Computed values

formula, symmetry, theory, result, observed
Rb2Mn(SO4)F3, P21/c, HSE06, calculated least direct gap 3.65 eV, -
Na3Mg2PaTe6, #12, r2SCAN+rVV10, electron density of states mass 26 m_e; effective density of conduction states at 300 K 3.3e+21 per cm³; distance to the next conduction band 0.12 eV; hole mass 0.89 m_e; hole density of states mass 1.9 m_e; effective density of valence states at 300 K 6.8e+19 per cm³, -
CoFeO(PO4), #62, r2SCAN+U, field gradient Vzz (P) -1.15 ×10²¹ V/m²; field gradient's asymmetry (P) 0.28, -
TiOSCl6, #2, r2SCAN + spin-orbit coupling, valence spin splitting 0.00 meV; valence spin splitting coefficient α 0.00 eV Å; conduction spin splitting 0.00 meV; conduction spin splitting coefficient α 0.00 eV Å, -
Tl2PdBr2Cl2, #65, r2SCAN+rVV10, electron density of states mass 0.94 m_e; effective density of conduction states at 300 K 2.3e+19 per cm³; distance to the next conduction band 2.80 eV; hole mass 0.55 m_e; hole density of states mass 0.54 m_e; effective density of valence states at 300 K 1e+19 per cm³, -
CuMg2GaSe4, #121, r2SCAN, bulk over shear modulus 2.60; longitudinal sound speed 4.50 km/s; transverse sound speed 2.27 km/s; mean sound speed 2.54 km/s; Debye temperature 262 K; minimum lattice thermal conductivity 0.60 W/(m K), -
PrPd2Si2, I4/mmm, r2SCAN, mean Bader charge (Pr) 1.62 e; mean Bader charge (Pd) -0.78 e; mean Bader charge (Si) -0.03 e, -
NdCuW2O8, P-1, r2SCAN, elastic constant (C45) -16.5 GPa; elastic constant (C46) -3.5 GPa; elastic constant (C56) 7.3 GPa, -
Pb3CuO4, #63, r2SCAN+rVV10, calculated least direct gap 1.24 eV; calculated band gap with spin-orbit coupling 1.08 eV, -
S2Br2, #41, r2SCAN+rVV10 shifted to the HSE06 gap, onset of direct absorption at 1 per μm 3.08 eV; calculated onset above band gap 0.20 eV; onset of direct absorption at 10 per μm 3.12 eV; direct absorption at 589 nm 0.00 per μm; efficiency of an ideal solar cell 0.5 μm thick by direct absorption 3.4 %, -
C12H18N4, #14, r2SCAN+rVV10, "electrons per atom (filled shells, C 2p) 2.9; band centre from the valence band top (filled shells, C 2p) -5.57 eV; electrons per atom (filled shells, H 1s) 0.6; band centre from the valence band top (filled shells, H 1s) -6.18 eV; electrons per atom (filled shells, N 2p) 2.9; band centre from the valence band top (filled shells, N 2p) -5.12 eV", -
Ca2LaIr2, Immm, r2SCAN, wavelength (dip in reflectance) 670 nm; reflectance (dip in reflectance) 48 %, -
NaGd(SO4)2·H2O, #154, r2SCAN, "electrons per atom (filled shells, Gd 5d) 1.1; band centre from the valence band top (filled shells, Gd 5d) -3.79 eV; electrons per atom (filled shells, Gd 4f) 7.0; band centre from the valence band top (filled shells, Gd 4f) -2.42 eV; electrons per atom (filled shells, H 1s) 0.3; band centre from the valence band top (filled shells, H 1s) -6.58 eV", -
CuAlO(AsO4), #14, r2SCAN, largest spin moment within a sphere 0.70 μB; best other order less best altermagnet -21 meV per magnetic atom, -
Mg2NiGe, #194, r2SCAN, wavelength (dip in reflectance) 490 nm; reflectance (dip in reflectance) 49 %, -
Rb6Ta4S25, #15, r2SCAN+rVV10, volume 26.7 Å³/atom, "volume = 26.71 Å³/atom (200 K, diffraction)"